DFT results

At the PBEsol0 level, Mg2Hg3Se5 (space group Imm2, #44) shows a computed smallest direct gap of 1.699 eV.
According to r2SCAN, cubic HgTe (space group F-43m, #216) (remark: without LO-TO splitting) has a top optical phonon of 101 cm-1. When HgTe (zinc blende, F-43m) is measured, the highest zone-centre phonon is 116 cm⁻¹ (film, 1.5 K, resonant Raman scattering).
At the PBE level, NbCr (space group R-3m) shows a volume of 15.4 Å³/atom.
At the SevenNet-l3i5 (machine-learned potential) level, SrZn2Ge2 (space group I4/mmm, #139) (-1% [100] uniaxial strain) shows a volume of 21.0 Å³/atom.
At the Stillinger-Weber (force field) level, Zn2SSe (space group P-4m2) shows a shear modulus (Hill average) of 29.44 GPa, a Young's modulus (Hill average) of 78.49 GPa, an elastic constant C11 of 120.8 GPa, an elastic constant C12 of 52.38 GPa, an elastic constant C13 of 62.21 GPa and an elastic constant C33 of 110.6 GPa.
At the PBEsol level, InAlO3 (space group R3c, #161) (+1.5% biaxial strain parallel to (11-20)) shows a lattice constant a of 5.199 Å, a lattice constant c of 13.57 Å, a density of 6.028 g/cm³, a mean distance to the nearest neighbour of 1.943 Å, a shortest distance from O to its first shell of neighbours of 1.893 Å and a longest distance from O to its first shell of neighbours of 2.291 Å.
At the r²SCAN+rVV10 level, MgZnGe2O6 (space group R3, #146) shows an elastic Debye temperature of 625.6 K.
According to PBE, KTiAsCl2 (space group P-6m2, #187) (remark: doubtful: the gap is so narrow that the bands may be crossed or inverted) has a computed smallest direct gap of 0.505 eV.
At the r2SCAN level, PtMoSe4 (space group P2/m, #10) shows a density of states within about 0.2 eV of the Fermi level of 0.552 states/eV per atom.
According to PBE+D3(BJ), SbAsP2 (space group P1) (+2.25% shear strain between [010] and [100]) has a lowest optical phonon at the zone centre (negative if imaginary) of 87.91 cm⁻¹.
According to PBE, NaLaZr2O6 (space group Pmm2, #25) has an energy of formation of -3.18 eV/atom.
At the PBEsol level, Li2TaNbO6 (space group Amm2, #38) (-1.5% biaxial strain parallel to (100)) shows a volume of 13.6 Å³/atom.